First-principles data

rVV10 run on LiV3O8 in P21/m (remark: without LO-TO splitting) finished: ω_max(Γ) = 1007 cm⁻¹
optB86b-vdW run on MgO (remark: without LO-TO splitting) finished: ω_max(Γ) = 386 cm⁻¹ [experiment: highest zone-centre phonon 396 cm⁻¹ (rocksalt, single crystal, 300 K, infrared spectroscopic ellipsometry)]
LDA run on B2 CsBr (remark: without LO-TO splitting) finished: ω_max(Γ) = 82 cm⁻¹ [experiment: highest zone-centre phonon 76.39 cm⁻¹ (measured phonon dispersion)]
r2SCAN+D4 run on Ti3GeC2 in No. 194 (remark: without LO-TO splitting) finished: ω_max(Γ) = 681 cm⁻¹ [experiment: highest zone-centre phonon 664 cm⁻¹ (highest Raman-active mode, A1g, Raman spectroscopy)]
PBEsol, harmonic, on the crystal relaxed again in that run on brucite Mg(OH)2 in No. 164 (remark: without LO-TO splitting) finished: ω_max(Γ) = 3675 cm⁻¹ [experiment: highest zone-centre phonon 3698 cm⁻¹ (brucite, A2u O-H stretch, IR-active)]
PBE0 run on zinc-blende HgSe in F-43m (remark: without LO-TO splitting) finished: ω_max(Γ) = 118 cm⁻¹ [experiment: highest zone-centre phonon 132 cm⁻¹ (far-infrared reflectivity)]
PBE+U run on rock-salt MnO in Fm-3m (remark: without LO-TO splitting) finished: ω_max(Γ) = 230 cm⁻¹ [experiment: highest zone-centre phonon 267.8 cm⁻¹ (rock salt, paramagnetic, single crystal, 300 K, inelastic neutron scattering)]
PBEsol run on Ruddlesden-Popper Sr2TiO4 in No. 139 (remark: without LO-TO splitting) finished: ω_max(Γ) = 558 cm⁻¹ [experiment: highest zone-centre phonon 578 cm⁻¹ (powder, Raman)]
RPBE run on beta-PbF2 (remark: without LO-TO splitting) finished: ω_max(Γ) = 224 cm⁻¹ [experiment: highest zone-centre phonon 257 cm⁻¹ (300 K, Raman scattering)]
AM05 run on wurtzite CdSe in P63mc (remark: without LO-TO splitting) finished: ω_max(Γ) = 180 cm⁻¹
PBEsol run on ZrSnS3 in No. 62 (remark: without LO-TO splitting) finished: ω_max(Γ) = 331 cm⁻¹ [experiment: highest zone-centre phonon 331.5 cm⁻¹ (single crystal, 5 K, Raman)]
revTPSS run on cubic double perovskite Ba2MgWO6 (remark: without LO-TO splitting) finished: ω_max(Γ) = 802 cm⁻¹ [experiment: highest zone-centre phonon 817 cm⁻¹ (ordered perovskite, nu1 mode of WO6 octahedron, Raman)]
vdW-DF3-opt2 run on trippkeite CuAs2O4 (remark: without LO-TO splitting) finished: ω_max(Γ) = 733 cm⁻¹ [experiment: highest zone-centre phonon 810 cm⁻¹ (micro-Raman)]
LDA run on pyrochlore La2Hf2O7 (remark: without LO-TO splitting) finished: ω_max(Γ) = 764 cm⁻¹ [experiment: highest zone-centre phonon 755 cm⁻¹ (pyrochlore, powder, highest Raman-active mode, F2g, Raman spectroscopy)]
HSEsol run on Li2GeO3 in No. 36 (remark: without LO-TO splitting) finished: ω_max(Γ) = 833 cm⁻¹
BLYP run on chalcopyrite ZnSnP2 (remark: without LO-TO splitting) finished: ω_max(Γ) = 316 cm⁻¹
PBE run on InN (remark: without LO-TO splitting) finished: ω_max(Γ) = 540 cm⁻¹ [experiment: InN (F-43m): highest zone-centre phonon 457 cm⁻¹ (film, Raman scattering)]
BEEF-vdW run on HgCl in I4/mmm (remark: without LO-TO splitting) finished: ω_max(Γ) = 262 cm⁻¹ [experiment: highest zone-centre phonon 270 cm⁻¹ (A1g symmetric Hg-Cl stretch, Raman)]
rVV10 run on tetragonal BaMoO4 (remark: without LO-TO splitting) finished: ω_max(Γ) = 860 cm⁻¹ [experiment: highest zone-centre phonon 892 cm⁻¹ (spontaneous Raman)]
PBE+D3 run on wolframite-type MgWO4 in No. 13 (remark: without LO-TO splitting) finished: ω_max(Γ) = 897 cm⁻¹ [experiment: highest zone-centre phonon 917 cm⁻¹ (Raman spectroscopy)]
BEEF-vdW run on CaO (remark: without LO-TO splitting) finished: ω_max(Γ) = 252 cm⁻¹ [experiment: highest zone-centre phonon 311 cm⁻¹]
revPBE+D3 run on TiN (remark: without LO-TO splitting) finished: ω_max(Γ) = 556 cm⁻¹
r2SCAN0 run on zinc-blende InP in F-43m (remark: without LO-TO splitting) finished: ω_max(Γ) = 307 cm⁻¹ [experiment: highest zone-centre phonon 302 cm⁻¹ (zinc blende, confocal micro-Raman)]
SCAN run on Y-123 (Ba2YCu3O7) (remark: without LO-TO splitting) finished: ω_max(Γ) = 581 cm⁻¹